1. Fr2AsOF5 (I4mm, no. 107), -2.4% axial strain in the [110] direction: MVS theoretical E_gap 4.60 eV
2. Al5Sb3Se3 (Pmm2), +0.8% uniaxial strain along [010]: r2SCAN+D4 orientationally averaged effective hole mass (harmonic average) 0.286 mₑ
3. Mo3Ni2O8 (P63mc, no. 186), +2% strain along [0001], no Poisson relaxation: DFT-PBEsol (remark: doubtful: a label or description may not fit the structure that was computed) electronic DOS in a window of about ±0.4 eV centered on the Fermi energy 0.411 states/eV per atom, spin polarisation in the vicinity of the Fermi level -44.38 %, maximum local spin moment 1.471 μ_B, E_strained − E_unstrained 2.165 meV/atom, uniaxial stress (tension positive) 3.758 GPa; vs experiment: unstrained Mo3Ni2O8 (hexagonal, polar honeycomb M2Mo3O8 type, P63mc): ordered moment = 1.1 μB (single crystal, for Ni, 2 K, single-crystal neutron diffraction)
4. AlLiRb2H6 (Fm-3m, no. 225): DFT-PBEsol ρ 2.764 g cm⁻³, average nearest-neighbor distance ⟨d_NN⟩ 2.042 Å, a 7.973 Å, mean bond length between the Al site and its 4 nearest neighbours 1.797 Å